Calculated properties

Task: estimate the r²SCAN+rVV10 result for a rutile TiO2 supercell of 16 formula units containing 1 oxygen vacancy and 2 N substituting for O (lowest-energy arrangement identified, zero stress, space group Cm (No. 8), axes of the ideal rutile cell with a ≤ b) (remark: not checked against measurements).
Answer: unit-cell dimension a 4.596 Å, lattice constant b 4.596 Å, c-axis lattice constant 2.968 Å, Vf.u. 31.34 Å^3 and largest cell-angle deviation Δθ_max from 90° 0.9 °

Task: estimate the LDA result for rock-salt AlN doped with 6.25 at.% B (cation basis) (fully relaxed Al45B3N48 supercell, one special quasi-random structure) (remark: not checked against measurements).
Answer: a-axis length 4.014 Å

Task: estimate the PBEsol result for polar Pca2₁ orthorhombic ZrO2 ((001) film, εxx = εyy = 0%) (remark: not checked against measurements).
Answer: a-axis length 5.257 Å, b 5.051 Å and c-axis lattice parameter 5.070 Å

Task: estimate the r²SCAN+rVV10 result for Hf0.5Zr0.5O2:Sr (Pca2₁, 6.25% cation-site substitution, 3.12% of O sites vacant for charge balance) ((111) film, equibiaxial strain -2%, one SQS realization, cell contents Hf15Zr15Sr2O62) (remark: not checked against measurements).
Answer: a-axis length 5.234 Å, b 5.021 Å and c-axis lattice parameter 5.091 Å

Task: estimate the r2SCAN result for Au1 Ga1 Zr1 (space group P-6m2).
Answer: unit cell dimension a 4.344 Å and c-axis lattice parameter 6.795 Å

Q: What does PBEsol give for a (110) superlattice of rock-salt MgO and CaO (2 and 2 cation planes in turn, stress-free, space group Pmmn, pseudocubic axes a ≤ b) (remark: not checked against measurements)?
A: The unit-cell dimension a is 4.476 Å, the lattice constant b is 4.476 Å, the c-axis lattice constant is 4.580 Å, the Vf.u. is 22.94 Å^3 and the largest cell-angle deviation Δθ_max from 90° is 0.7 °.

Q: What does r2SCAN give for ZrCl (space group R-3m) (remark: without dispersion, so weakly bound layers or chains may lie too far apart; the lattice has imaginary phonons at 295 K in one or more functionals)?
A: The a_hex is 3.443 Å and the c-axis length of the hexagonal unit cell is 27.533 Å.

Q: What does PBEsol give for Al2NiSc (space group Cmcm)?
A: The unit cell dimension a is 3.9758 Å, the lattice constant b is 9.4406 Å and the c-axis lattice parameter is 6.6353 Å.

Task: estimate the r²SCAN+rVV10 result for wurtzite GaN with Zn on 8.33% of the cation sites and Sn on 8.33% of the cation sites (stress-free, one quasi-random Ga40Zn4Sn4N48 cell) (remark: not checked against measurements).
Answer: a-axis length 3.211 Å and c-axis lattice parameter 5.219 Å

Task: estimate the r2SCAN result for D022 NbNi3.
Answer: unit cell dimension a 3.606 Å and c-axis lattice parameter 7.414 Å
Experimentally, NbNi3 (I4/mmm) has a = 3.624, c = 7.406 Å (γ'' (body-centred tetragonal)).

Q: What does LDA give for Gd-doped wurtzite AlN with Gd on 16.7% of cation sites ((0001) film, equibiaxial strain +1%, one SQS realization, cell contents Al40Gd8N48) (remark: not checked against measurements)?
A: The a-axis length is 3.240 Å and the c-axis lattice parameter is 5.018 Å.

Task: estimate the RPBE result for beta-molybdenum monoboride.
Answer: unit cell dimension a 3.1724 Å, lattice constant b 8.5602 Å and c-axis lattice parameter 3.1022 Å
Experiment gives it a = 3.142, b = 8.496, c = 3.072 Å (on the paper's own axes).

Task: estimate the r2SCAN result for polar orthorhombic (Pca21) Hf0.5Zr0.5O2 with Ba on 6.25% of the cation sites and compensating vacancies on 3.12% of the O sites ((001) film at +2% biaxial strain, one quasi-random Hf15Zr15Ba2O62 cell) (remark: not checked against measurements).
Answer: a-axis length 5.419 Å, b 5.152 Å and c-axis lattice parameter 5.087 Å

Task: estimate the r2SCAN result for Al2 Ca1 Zn2 (space group I4/mmm).
Answer: unit cell dimension a 4.104 Å and c-axis lattice parameter 11.272 Å
Experimentally, it has a = 4.127, c = 11.671 Å.

Q: What does PBEsol give for perovskite LaScO3 ((110) film at 0% biaxial strain, space group P-1, pseudocubic axes a ≤ b) (remark: not checked against measurements)?
A: The unit-cell dimension a is 4.021 Å, the lattice constant b is 4.031 Å, the c-axis lattice constant is 4.027 Å, the Vf.u. is 65.26 Å^3, the mean angle subtended at a shared anion by adjacent octahedral cations is 148.1 ° and the largest cell-angle deviation Δθ_max from 90° is 0.6 °.

Q: What does r²SCAN+rVV10 give for TiO2 (rutile) ((001) film strained 25% of the way to the lattice of MoO2, space group I212121, the ideal rutile cell's axes a ≤ b) (remark: not checked against measurements; its symmetry isn't settled)?
A: The unit-cell dimension a is 4.650 Å, the lattice constant b is 4.650 Å, the c-axis lattice constant is 2.928 Å and the Vf.u. is 31.65 Å^3.

Q: What does r2SCAN give for HfO2:Ba (Pca2₁, 6.25% cation-site substitution, 3.12% of O sites vacant for charge balance) ((001) film, equibiaxial strain +2%, one SQS realization, cell contents Hf30Ba2O62) (remark: not checked against measurements)?
A: The a-axis length is 5.401 Å, the b is 5.130 Å and the c-axis lattice parameter is 5.071 Å.

Task: estimate the RPBE result for tantalum (Ta) (space group Im-3m) (under a sustained equitriaxial tensile stress of 2 GPa).
Answer: unit cell dimension a 3.350 Å
Measurements on Ta (bcc, Im-3m) at ambient pressure find a = 3.3 Å (298 K).

Task: estimate the LDA result for SrTiO3 perovskite (1 Y replacing Ti, 1 H interstitial, 8-f.u. cell) (minimum-energy configuration among those sampled, fully optimized, P1 symmetry, a ≤ b ≤ c in pseudocubic notation) (remark: not checked against measurements).
Answer: unit-cell dimension a 3.853 Å, lattice constant b 3.890 Å, c-axis lattice constant 3.994 Å, Vf.u. 59.86 Å^3, mean angle subtended at a shared anion by adjacent octahedral cations 163.7 ° and largest cell-angle deviation Δθ_max from 90° 0.2 °

Q: What does r²SCAN+rVV10 give for polar orthorhombic (Pca2_1) HfO2, Al on 6.25% of cation sites, compensating O vacancies on 1.56% of O sites, uncompensated O vacancies on 3.12% of O sites (fully relaxed Hf30Al2O61 supercell, one special quasi-random structure) (remark: not checked against measurements)?
A: The a-axis length is 5.211 Å, the b is 4.989 Å and the c-axis lattice parameter is 5.011 Å.

Task: estimate the LDA result for rutile TiO2 with 1 In for Ti and 1 Cl for O in 8 formula units (lowest arrangement found, stress-free, space group Cm, the ideal rutile cell's axes a ≤ b) (remark: not checked against measurements).
Answer: unit-cell dimension a 4.678 Å, lattice constant b 4.684 Å, c-axis lattice constant 2.999 Å, Vf.u. 32.80 Å^3 and largest cell-angle deviation Δθ_max from 90° 3.6 °

Q: What does RPBE give for B20 PtAl (space group P213)?
A: The unit cell dimension a is 4.9447 Å.
In experiments on it, a = 4.866 Å (FeSi type).

Q: What does r²SCAN+rVV10 give for anatase TiO2 ((001) film clamped to the lattice of SrRuO3, space group P41212, the ideal anatase cell's axes a ≤ b) (remark: not checked against measurements)?
A: The unit-cell dimension a is 3.910 Å, the lattice constant b is 3.910 Å, the c-axis lattice constant is 9.095 Å and the Vf.u. is 34.76 Å^3.

Q: What does PBEsol give for layered hexagonal GaN alloyed with Lu (16.7% of the cation sublattice), flat layers imposed (pinned to the wurtzite polymorph's (0001) surface mesh, biaxial in-plane strain of +3%, cation disorder from a single Ga40Lu8N48 SQS) (remark: not checked against measurements)?
A: The a-axis length is 3.367 Å and the c-axis lattice parameter is 4.772 Å.

Q: What does r²SCAN+rVV10 give for HfO2 (Pca2₁) doped with Ce at 12.5% of the cation sublattice ((111) film, equibiaxial strain 0%, one SQS realization, cell contents Hf28Ce4O64) (remark: not checked against measurements)?
A: The a-axis length is 5.268 Å, the b is 5.077 Å and the c-axis lattice parameter is 5.110 Å.

Q: What does r2SCAN give for Sc3NiC4 (space group Immm) (axes a < b < c)?
A: The unit cell dimension a is 3.444 Å, the lattice constant b is 4.354 Å and the c-axis lattice parameter is 11.846 Å.
When it is measured, a = 3.411, b = 4.391, c = 11.923 Å (single crystal, single-crystal X-ray diffraction, on the paper's own axes).

Q: What does r²SCAN+rVV10 give for layered hexagonal AlN alloyed with B (4.17% of the cation sublattice), flat layers imposed (pinned to the wurtzite polymorph's (0001) surface mesh, biaxial in-plane strain of -1%, cation disorder from a single Al46B2N48 SQS) (remark: not checked against measurements)?
A: The a-axis length is 3.052 Å and the c-axis lattice parameter is 4.556 Å.

Task: estimate the r2SCAN result for khatyrkite (copper dialuminide).
Answer: unit cell dimension a 6.001 Å and c-axis lattice parameter 4.800 Å
In the lab, it shows a = 6.07, c = 4.89 Å (khatyrkite, X-ray diffraction).

Q: What does PBEsol give for HfO2:Cd (Pca2₁, 3.12% cation-site substitution, 1.56% of O sites vacant for charge balance) (fully relaxed Hf31CdO63 supercell, one special quasi-random structure) (remark: not checked against measurements)?
A: The a-axis length is 5.230 Å, the b is 5.018 Å and the c-axis lattice parameter is 5.061 Å.

Task: estimate the r²SCAN+rVV10 result for ZrO2:Y (Pca2₁, 6.25% cation-site substitution, 1.56% of O sites vacant for charge balance) ((001) film, equibiaxial strain 0%, one SQS realization, cell contents Zr30Y2O63) (remark: not checked against measurements).
Answer: a-axis length 5.281 Å, b 5.076 Å and c-axis lattice parameter 5.112 Å

Q: What does HSE06 give for (Mg, Mo)-codoped w-GaN with Mg on 6.25% and Mo on 2.08% of cation sites (fully relaxed Ga44Mg3MoN48 supercell, one special quasi-random structure) (remark: not checked against measurements)?
A: The a-axis length is 3.202 Å and the c-axis lattice parameter is 5.188 Å.

Task: estimate the RPBE result for Al2 Li1 Rh1 (space group Fm-3m).
Answer: unit cell dimension a 6.0778 Å
In experiments on it, a = 5.977 Å (diffraction).